Task: estimate the PBEsol result for HfTiN2O (I4mm, tetragonal) (remark: without LO-TO splitting).
Answer: highest phonon wavenumber at q = 0 (without LO–TO splitting) 809 cm^-1

Task: estimate the PBEsol result for CsHO (Cmc2_1, orthorhombic) ((001) plane strained biaxially by +3%, remaining dimensions unchanged).
Answer: static dielectric constant κ 15.6

Q: What does PBEsol give for Cd3Sn (Pm-3m, cubic)?
A: The bulk elastic modulus is 56 GPa.

Task: estimate the HSE06 result for ZnYPd2 (P4/mmm, tetragonal).
Answer: computed electronic band gap 0.00 eV

Task: estimate the HSE06 result for RhGaS (Pmn2_1, orthorhombic) (under uniaxial strain of -1% in the [010] direction).
Answer: computed electronic band gap 0.78 eV

Measurements on BaZrO3 (Pm-3m) find a volume of 14.73 Å³/atom (diffraction).
Task: estimate the PBEsol result for cubic BaZrO3 (Pm-3m, cubic).
Answer: volume 14.6 Å³ per atom

Q: What does HSE06 give for NiAl (Amm2, orthorhombic)?
A: The electronic density of states near the Fermi level (within about 0.2 eV) is 0.378 states/eV per atom.

Q: What does PBEsol give for OsSbS (P2_1/c, monoclinic)?
A: The lowest zone-center optical phonon frequency (negative if imaginary) is 105.9 cm^-1, the average lattice thermal conductivity at 300 K is 30.43 W/mK and the mean phonon thermal conductivity κph at 300 K, excluding phonon-isotope scattering is 31.32 W/mK.

Q: What does CHGNet 0.3.0 (machine-learned potential) give for MnAu4 (C2/m, monoclinic) (remark: not the ground state)?
A: The highest Γ-point phonon frequency of the simulation cell is 102.9 cm^-1.

Q: What does AM05 give for CuIrNi2Al4 (Pmm2, orthorhombic)?
A: The volume is 12.5 Å³ per atom.

Task: estimate the LDA result for V4S3O3 (C2) (remark: doubtful: it includes the strain energy of another functional's geometry).
Answer: E_f -1.57 eV atom⁻¹

Task: estimate the r2SCAN result for PbZnSeTe (P3m1, trigonal) (keeping the CdZnSeTe lattice).
Answer: lowest zone-center optical phonon frequency (negative if imaginary) -38.92 cm^-1